DFT results

zincblende beryllium sulfide (F$\bar{4}$3m, #216), (110) biaxial strain, ε = -0.75% by r2SCAN → density 2.385 g/cm³, mean distance to the nearest neighbour 2.097 Å, shortest distance from S to its first shell of neighbours 2.097 Å, longest distance from S to its first shell of neighbours 2.106 Å, strain normal to the (110) plane 0.351 % [measured: unstrained BeS (cubic, F-43m): density = 2.36 g/cm³ (298 K)]
AgTi$_5$ (Cmmm, #65) by r2SCAN → density 5.600 g/cm³, mean distance to the nearest neighbour 2.843 Å, lattice constant a 4.133 Å, lattice constant b 12.18 Å, lattice constant c 4.090 Å, mean distance from the Ag site to its 8 nearest neighbours 2.909 Å
Mo6GeSi (Pm-3) by r2SCAN → density 9.488 g/cm³, mean distance to the nearest neighbour 2.511 Å, lattice constant a 4.910 Å, mean distance from the Ge site to its 12 nearest neighbours 2.750 Å
Ag$_2$Pt$_3$Sr (P6/mmm, #191) by r2SCAN → density 12.61 g/cm³, mean distance to the nearest neighbour 2.812 Å, lattice constant a 5.465 Å, lattice constant c 4.525 Å, mean distance from the Pt site to its 8 nearest neighbours 2.746 Å
C$_2$Ga$_2$TaTi$_3$ (P3m1, #156) by r2SCAN → density 7.386 g/cm³, mean distance to the nearest neighbour 2.290 Å, lattice constant a 3.070 Å, lattice constant c 13.44 Å, mean distance from the Ga site to its 12 nearest neighbours 2.943 Å
CaRuO3 (Cmcm) by r2SCAN → density 5.645 g/cm³, mean distance to the nearest neighbour 2.058 Å, lattice constant a 3.153 Å, lattice constant b 9.701 Å, lattice constant c 7.277 Å, mean distance from Ru to its 6 nearest neighbours 1.999 Å [measured: a = 3.115, b = 9.827, c = 7.296 Å (powder XRD, on the paper's own axes)]
rocksalt tungsten mononitride by PBEsol → density 16.34 g/cm³, mean distance to the nearest neighbour 2.158 Å, lattice constant a 4.317 Å, shortest distance from W to another atom 2.158 Å [measured: a = 4.12 Å (cubic, powder X-ray diffraction); WN (phase not stated): density = 15940 kg/m³]
Br$_3$CsGa (C2/m, #12) by r2SCAN → density 3.699 g/cm³, mean distance to the nearest neighbour 2.671 Å, lattice constant a 13.29 Å, lattice constant b 7.679 Å, lattice constant c 8.705 Å, β of the conventional cell 116.6 °
BiBrCl$_5$Li$_2$Rb (P1, #1) by r2SCAN → density 3.048 g/cm³, mean distance to the nearest neighbour 2.648 Å, lattice constant a 6.669 Å, lattice constant b 6.690 Å, lattice constant c 8.678 Å, mean distance from Cl to its 3 nearest neighbours 2.638 Å
B5AlP4As2 (P3m1) by r2SCAN → density 3.590 g/cm³, mean distance to the nearest neighbour 1.971 Å, lattice constant a 3.357 Å, lattice constant c 16.81 Å, mean distance from the B site to its 4 nearest neighbours 1.990 Å
Hg$_3$S$_4$Zn (I$\bar{4}$2m, #121) by HSE06 → density 6.797 g/cm³, mean distance to the nearest neighbour 2.436 Å, lattice constant a 5.797 Å, lattice constant c 11.57 Å, mean distance from the Zn site to its 4 nearest neighbours 2.362 Å
Fe3Cd (Cmmm) by PBEsol (remark: doubtful: the cells may differ in a second way, such as a distortion that only some of them made, so their differences needn't come from the stated change) → density 8.822 g/cm³, mean distance to the nearest neighbour 2.508 Å, mean distance from Cd to its 12 nearest neighbours 2.807 Å
Ni$_2$TiZr (Amm2, #38) by r2SCAN → density 7.051 g/cm³, mean distance to the nearest neighbour 2.577 Å, lattice constant a 3.989 Å, lattice constant b 3.106 Å, lattice constant c 9.751 Å, mean distance from the Ti site to its 7 nearest neighbours 2.612 Å
Pb$_3$S$_2$Se$_2$Sn (R$\bar{3}$m, #166) by HSE06 → density 7.285 g/cm³, mean distance to the nearest neighbour 3.000 Å, lattice constant a 4.264 Å, lattice constant c 41.79 Å, mean distance from the Sn site to its 6 nearest neighbours 2.939 Å
Cd3Hg2Zn2Se7 (R3m) by r2SCAN → density 6.191 g/cm³, mean distance to the nearest neighbour 2.578 Å, lattice constant a 4.244 Å, lattice constant c 73.37 Å, mean distance from the Se site to its 4 nearest neighbours 2.608 Å
PS$_2$Sb$_3$Se$_4$ (Cm, #8) by rVV10 → density 4.766 g/cm³, mean distance to the nearest neighbour 2.572 Å, lattice constant a 14.30 Å, lattice constant b 3.934 Å, lattice constant c 9.741 Å, β of the conventional cell 99.12 °
CdLa$_2$Zn (Pmm2, #25) by r2SCAN → density 6.808 g/cm³, mean distance to the nearest neighbour 3.268 Å, lattice constant a 3.782 Å, lattice constant b 5.281 Å, lattice constant c 5.564 Å, mean distance from the Cd site to its 12 nearest neighbours 3.412 Å
Mg2YCo2 (I4/mmm) by r2SCAN → density 4.419 g/cm³, mean distance to the nearest neighbour 2.561 Å, lattice constant a 4.090 Å, lattice constant c 11.47 Å, mean distance from the Co site to its first shell of neighbours 2.137 Å
AgIn (P$\bar{1}$, #2) by PBEsol → density 9.010 g/cm³, mean distance to the nearest neighbour 2.814 Å, lattice constant a 3.379 Å, lattice constant b 4.983 Å, lattice constant c 5.461 Å, mean distance from the Ag site to its 9 nearest neighbours 2.898 Å
O$_4$PtSe (I$\bar{4}$, #82) by r2SCAN → density 6.929 g/cm³, mean distance to the nearest neighbour 1.740 Å, lattice constant a 6.169 Å, lattice constant c 4.258 Å
ZrTiSi (I4/mmm) by r2SCAN → density 5.271 g/cm³, mean distance to the nearest neighbour 2.710 Å, lattice constant a 3.779 Å, lattice constant c 14.76 Å, shortest distance from Ti to another atom 2.672 Å
AlInSb$_2$ (Pmm2, #25) by r2SCAN → density 4.962 g/cm³, mean distance to the nearest neighbour 2.735 Å, lattice constant a 4.501 Å, lattice constant b 4.501 Å, lattice constant c 19.10 Å, mean distance from the Sb site to its 4 nearest neighbours 2.757 Å
C$_3$TaTi$_5$ (R3, #146) by r2SCAN → density 6.328 g/cm³, mean distance to the nearest neighbour 2.118 Å, lattice constant a 5.311 Å, lattice constant c 14.70 Å, mean distance from the Ti site to its 3 nearest neighbours 2.125 Å
Lu5N4 (R-3m) by r2SCAN+D3(BJ) → density 11.57 g/cm³, mean distance to the nearest neighbour 2.303 Å, lattice constant a 3.351 Å, lattice constant c 41.20 Å, mean distance from the Lu site to its first shell of neighbours 2.351 Å